Calculated properties

## perite (PbBiO2Cl), with r2SCAN cell and atomic positions
HSE results
computed direct gap E_g^dir: 3.10 eV
observed: optical gap 2.45 eV (at an unstated temperature, by diffuse reflectance, on a powder)